First-principles data

[DFT-r2SCAN] hexagonal Mg₃BN₃: electronic permittivity = 3.83, lowest optical vibration = 53 cm⁻¹, highest vibration at Γ, with the longitudinal shift = 1848 cm⁻¹, width of negative permittivity between 770 and 1250 cm⁻¹ = 0 cm⁻¹
[DFT-r2SCAN] monoclinic AlB₂P₃O₁₂ (No. 9): electronic permittivity = 2.11
[DFT-r2SCAN] alpha-TeO₂: electronic permittivity = 5.01, lowest optical vibration at Γ = 57 cm⁻¹, highest vibration at Γ, with the longitudinal shift = 800 cm⁻¹, mean frequency of the polar vibrations = 138 cm⁻¹ [measured: electronic permittivity = 5.38 (alpha, tetragonal paratellurite, single crystal, along c, 300 K, FT-IR reflectance)]
[DFT-r2SCAN] monoclinic UO₂(SO₃) (No. 11): electronic permittivity = 3.18, lowest optical vibration = 34 cm⁻¹, highest vibration at Γ, with the longitudinal shift = 1030 cm⁻¹, width of negative permittivity between 770 and 1250 cm⁻¹ = 0 cm⁻¹